{"compound": "triclinic HfInNb3Pd", "space_group": "P1", "method": "PET-OMat-S (machine-learned potential)", "Hill shear modulus [GPa]": 42.34, "Hill Young's modulus E_H [GPa]": 114.8, "frequency of the highest optical mode at Γ in the computed cell [cm-1]": 212.0, "polycrystalline Poisson's ratio ν (Hill average)": 0.356, "polycrystalline longitudinal elastic wave velocity v_l [km s⁻¹]": 4.352, "shear sound speed (polycrystalline) [km s⁻¹]": 2.057}
{"compound": "rhombohedral N6NbTi2W3", "space_group": "R3", "method": "PET-OMat-S (machine-learned potential)", "formation enthalpy [eV per atom]": -0.8}
{"compound": "orthorhombic silver aluminum sulfide", "space_group": "Pna21", "system": "4 GPa", "method": "PET-MAD-S 1.6 (machine-learned potential)", "volume [A^3/atom]": 20, "expt.": "AgAlS2 (P3m1) at ambient pressure: volume 18.14 Å³/atom (diffraction)"}
{"compound": "HfZrRu2P2", "space_group": "P-4m2", "method": "SCAN+rVV10", "density of states within about 0.2 eV of the Fermi energy [states/eV per atom]": 1.078}
{"compound": "trigonal FMnSe", "space_group": "P3m1", "method": "PBEsol+DMFT", "maximum PM-phase persistent d-shell moment [Bohr magnetons]": 4.515, "largest equal-time local magnetic moment of any d shell [Bohr magnetons]": 4.579}
{"compound": "Sn2PAs", "space_group": "R3m", "method": "HSE06", "computed minimum direct band gap [eV]": 1.752}
{"compound": "monoclinic Mn2O4V", "space_group": "C2/m", "method": "PBEsol", "remark": "not the ground state", "magnetization M [μB/atom]": 1.6}
{"compound": "2H-silicon carbide", "space_group": "P63mc", "system": "+2.4% uniaxial strain parallel to [1-100]", "method": "rSCAN", "computed band gap E_g [eV]": 2.7, "expt.": "unstrained SiC (2H, P63mc): band gap 3.33 eV"}